Calculated properties

We ran r2SCAN+rVV10 on BiSe2 (C2/m) and found that its magnetic moment per atom is 0.00 μB/atom.

We ran DFT-HSE06 on BaPb2HfO6 (R3) and found that its magnetic moment per atom is 0.00 μB/atom.

We ran r2SCAN+rVV10 on LiSbS2 (Pna21) and found that its magnetic moment per atom is 0.00 μB/atom.

We ran r2SCAN+rVV10 on MgAl3Te4I (P3m1) and found that its magnetic moment per atom is 0.00 μB/atom.

Experimentally, CoS2 (Pa-3) has a saturation moment per atom of 0.2933 μB (single crystal, 4.2 K, magnetization). When CoS2 (Pa-3) is calculated with DFT-r2SCAN, the magnetic moment per atom is 0.33 μB/atom.

We ran r2SCAN+rVV10 on PbI2 (P21/m) and found that its magnetic moment per atom is 0.00 μB/atom.

We ran DFT-r2SCAN on Ba2LaNbO6 (C2/m) and found that its magnetic moment per atom is 0.00 μB/atom.

When ScRuSb (Pnma) is calculated with DFT-r2SCAN, the magnetic moment per atom is 0.00 μB/atom.

We ran DFT-r2SCAN on YbNbN2 (R-3m) and found that its magnetic moment per atom is 0.00 μB/atom.

When LiCuS (Cmcm) is calculated with vdW-DF-cx, the magnetic moment per atom is 0.00 μB/atom.

When Ca2PN3 (Cmc21) is calculated with DFT-r2SCAN, the magnetic moment per atom is 0.00 μB/atom.

When NaLi2Br3 (Cmc21) is calculated with DFT-r2SCAN, the magnetic moment per atom is 0.00 μB/atom.

When Ti4As3 (I-43d) is calculated with DFT-r2SCAN, the magnetic moment per atom is 0.00 μB/atom.

When BaSbS2F (Pc) is calculated with r2SCAN+rVV10, the magnetic moment per atom is 0.00 μB/atom.

We ran DFT-r2SCAN on AgCdVO4 (Fdd2) and found that its magnetic moment per atom is 0.00 μB/atom.

When K3Pd3H7 (Pmmm) is calculated with r2SCAN+rVV10, the magnetic moment per atom is 0.00 μB/atom.

When Mg3In2N (R-3m) is calculated with DFT-r2SCAN, the magnetic moment per atom is 0.00 μB/atom.

We ran DFT-r2SCAN on ScNb4C5 (I4/mmm) and found that its magnetic moment per atom is 0.00 μB/atom.

We ran r2SCAN+rVV10 on LiSnCl3 (R3c) and found that its magnetic moment per atom is 0.00 μB/atom.

When Ti2Nb3Tc (P4/mmm) is calculated with DFT-r2SCAN, the magnetic moment per atom is 0.00 μB/atom.

We ran r2SCAN+rVV10 on ordered BCl1.5I1.5 (P-6) and found that its magnetic moment per atom is 0.00 μB/atom.

We ran r2SCAN+rVV10 on Cu3TeI (Pmm2) and found that its magnetic moment per atom is 0.00 μB/atom.

We ran optB86b-vdW on NH4F (P63mc) and found that its magnetic moment per atom is 0.00 μB/atom.

When orthorhombic GeS (Pnma) is calculated with r2SCAN+rVV10, the magnetic moment per atom is 0.00 μB/atom.